formula & space group & case & functional & result & experiment \\
\hline
zinc-blende CdS & F-43m & +0.75% uniaxial strain along [111] & DFT (r2SCAN) & lattice parameter along the a axis 5.889 angstrom; D$_{calc}$ 4.699 g/cc; mean nearest-neighbor separation 2.549 angstrom; shortest Cd–neighbor distance in the first coordination shell 2.549 angstrom; d$_{max}$ from Cd to its first coordination shell 2.552 angstrom; mean lateral strain ε$_{lat}$ -0.237 % & unstrained CdS (F-43m): a = 5.818 Å; unstrained CdS (hawleyite, F-43m): density = 4.87 g/cm³ (calculated from X-ray cell) \\
Ni$_{4}$GeSi & P4/mmm & - & DFT (r2SCAN) & lattice parameter along the a axis 3.653 angstrom; c lattice constant 5.692 angstrom; D$_{calc}$ 7.334 g/cc; mean nearest-neighbor separation 2.289 angstrom & - \\